formula & symmetry & case & measured & theory & result \\
\hline
Ru6Ir & No. 164 & P = 1.5 GPa & - & PW91 & mean density of states in a window of roughly ±0.4 eV centred on EF 0.886 states/eV per atom \\
WSeTe & No. 187 & under biaxial strain of +1.5% in the (0001) plane & - & PBE+D3(BJ) & lowest zone-center optical phonon frequency (negative if imaginary) 26.87 cm-1 \\
zirconium(IV) silicate & No. 216 & - & ZrSiO4 (I41/amd): volume = 10.88 Å³/atom (diffraction) & PBE & atomic volume 23.8 A^3/atom \\
Na5NiSO2 & No. 123 & under biaxial strain of +1% in the (100) plane & - & MACE-MPA-0 (machine-learned potential) & strain energy Es 0.956 meV per atom; half-trace of the in-plane stress tensor (compression negative) 0.749 GPa \\
ScGaN2 & No. 166 & - & - & PBEsol & low-frequency dielectric constant 45.4 \\
RbZn4As3 & No. 123 & - & - & optB88-vdW & stiffness matrix element C44 15.26 GPa; Poisson's ratio (Hill) 0.264; vL (polycrystal) 3.332 km s⁻¹; vt (polycrystal) 1.886 km s⁻¹; θD^el 218.8 K \\
Y2CrN2O2 & No. 187 & P = 2.5 GPa & - & MACE-MPA-0 (machine-learned potential) & atomic volume 13.3 A^3/atom \\
Cd4ZnS2Se3 & No. 44 & - & - & PBEsol & a 4.157 Å; b-axis length 20.84 Å; lattice parameter c 5.892 Å; crystal density 5.310 g/cc; avg. NN distance rNN 2.482 Å \\